DFT results

Within MACE-MPA-0 (machine-learned potential), MnCoPtCu [Pmmm] is found to have a volume of 13.2 Å³ per atom.
LaBi3O8 [Cm] was studied in MACE-MPA-0 (machine-learned potential), where its formation energy equals -1.62 eV per atom.
Within PBEsol, TiO₂ [P3₂21] ((112̄0) biaxial strain, ε = -2.4%) is found to have a volume of 18.6 Å³ per atom. When unstrained TiO2 (P42/mnm) is measured, the volume is 10.41 Å³/atom (diffraction).
A sheet of InGaS2 was studied in r2SCAN (remark: doubtful), where its ionization energy equals 6.77 eV.
Within PBE, GaAlO₃ [R3] (remark: doubtful: it includes the strain energy of another functional's geometry) is found to have a formation energy of -2.33 eV per atom.
Within PBEsol, ScYAlN₃ [I4mm] (remark: doubtful: the gap is so narrow that the bands may be inverted) is found to have an electron effective mass of 0.18 electron masses.
Ga₄AlP₂As₃ [R3m] ((0001) biaxial strain, ε = -1.5%) was studied in PBEsol, where its energy relative to the unstrained cell equals 5.737 meV/atom and its mean in-plane stress, positive in tension equals -2.759 GPa.
ScRh₃Co₃P₄ [Pm] (uniaxial strain ε = -2.4% along [010]) was studied in PBEsol, where its density of states within about 0.4 eV of the Fermi level equals 0.593 states/eV per atom, its energy relative to the unstrained cell equals 5.245 meV/atom and its uniaxial stress, positive in tension equals -5.455 GPa.
Within SCAN, TlPbI₃ [Pm3̄m] is found to have a hole mass (harmonic mean over directions) of 0.128 m_e.
Within PBEsol, ZrSiO4 [I-4m2] is found to have a formation energy of -2.94 eV per atom. As measured, ZrSiO4 (phase not stated) has a formation enthalpy of -2033 kJ/mol, or -3.512 eV/atom (298 K).
Within PBEsol, Sr₂PbSnO₆ [Fm3̄m] is found to have a lowest optical phonon at the zone centre (negative if imaginary) of -207.1 cm⁻¹.
Within SCAN, TaNb₂P₃ [Immm] is found to have a density of states within about 0.2 eV of the Fermi level of 0.606 states/eV per atom.